{"compound": "Bi2Ag2O2SSe", "space_group": "P4mm", "method": "SevenNet-l3i5+D3(BJ) (machine-learned potential)", "incompressibility [GPa]": 91}
{"compound": "NiSe2", "space_group": "P-3m1", "method": "DFT-LDA", "incompressibility [GPa]": 86}
{"compound": "Al5Co2Ta", "space_group": "I4/mmm", "method": "HSE", "incompressibility [GPa]": 162}
{"compound": "Mn2FeAl2B2", "space_group": "Cmmm", "method": "SevenNet-0 (machine-learned potential)", "remark": "doubtful: it relaxed to a cell whose proportions differ from the given one's by over 8%", "incompressibility [GPa]": 215}
{"compound": "Al2SiO5", "space_group": "Cmcm", "experimental value": "Al2SiO5 (Pnma): bulk modulus = 164 GPa (single crystal, single-crystal X-ray diffraction to 8.5 GPa)", "method": "HSE", "incompressibility [GPa]": 239}
{"compound": "HgZnPb2Te4", "space_group": "P2/m", "method": "PET-OMAD-S (machine-learned potential)", "incompressibility [GPa]": 48}
{"compound": "Nb3Au5", "space_group": "P4/mmm", "method": "SevenNet-0 (machine-learned potential)", "incompressibility [GPa]": 175}
{"compound": "NbO2", "space_group": "C2/m", "experimental value": "NbO2 (I41/a): bulk modulus = 235 GPa", "method": "HSE", "incompressibility [GPa]": 185}